First-principles data

S4 Si1 Zn2 [I-42m]
functional: r2SCAN meta-GGA
volume per atom: 20.7 Å3/atom

IrTe2 [P-3m1]
functional: r2SCAN+rVV10
volume per atom: 24.4 Å3/atom
observed: IrTe2 (C2): volume = 23.77 Å³/atom (100 K, diffraction)

Ge1 Hf3 Si5 [Cmcm]
functional: DFT (PBEsol)
volume per atom: 16.1 Å3/atom

As3 F6 S4 Sb1 [Pbcm]
functional: r2SCAN+rVV10
volume per atom: 20.1 Å3/atom
observed: volume = 21.02 Å³/atom (diffraction)

magnesium vanadium oxide (Mg2VO5) [Pnnm]
functional: r2SCAN+U
volume per atom: 13.3 Å3/atom

strontium iridium germanide (Sr2Ir3Ge3) [P63/mcm]
functional: r2SCAN+rVV10
volume per atom: 24.0 Å3/atom

hexagonal Y2O2S
functional: r2SCAN meta-GGA
volume per atom: 16.4 Å3/atom

zirconium cadmium boride (Zr2CdB3) [P-3m1]
functional: r2SCAN meta-GGA
volume per atom: 13.2 Å3/atom

Cs6 Sb2 Se7 [P21]
functional: HSE06+D3
volume per atom: 39.6 Å3/atom

Cs1 H1 Pb26 Se26 [Fm-3m]
functional: r2SCAN meta-GGA
volume per atom: 29.6 Å3/atom

samarium zirconium nitride (SmZr2N3) [P63mc]
functional: r2SCAN meta-GGA
volume per atom: 13.2 Å3/atom

Ag1 B1 Se4 Zn2 [I-42m]
functional: r2SCAN meta-GGA
volume per atom: 20.9 Å3/atom

Li2V2Mo3S10 [Cmcm]
functional: r2SCAN meta-GGA
volume per atom: 17.3 Å3/atom

CaScHfN3 [P3112]
functional: r2SCAN meta-GGA
volume per atom: 12.4 Å3/atom

potassium copper rhodium selenide (KCuRh2Se4) [R3m]
functional: r2SCAN+rVV10
volume per atom: 20.5 Å3/atom

Sc3TaC3 [C2/m]
functional: r2SCAN+rVV10
volume per atom: 13.9 Å3/atom

NaSn6Ge24MoTe32 [P1]
functional: r2SCAN+rVV10
volume per atom: 28.1 Å3/atom

CuSO3F [C2/m]
functional: r2SCAN meta-GGA
volume per atom: 14.4 Å3/atom

AlGeAsO6 [P42nm]
functional: r2SCAN meta-GGA
volume per atom: 9.0 Å3/atom

K1 N12 Na1 Sr4 Ta2 Ti4 [P4/nmm]
functional: r2SCAN meta-GGA
volume per atom: 15.0 Å3/atom

K8HC15O(OH)7 [P-1]
functional: r2SCAN+rVV10
volume per atom: 12.2 Å3/atom

TiAg3 intermetallic [P63/mmc]
functional: OFR2
volume per atom: 16.7 Å3/atom

Mo2B9P13 [R3m]
functional: r2SCAN meta-GGA
volume per atom: 12.8 Å3/atom

yttrium magnesium gallium oxide (YMgGaO4) [Pnma]
functional: r2SCAN meta-GGA
volume per atom: 10.6 Å3/atom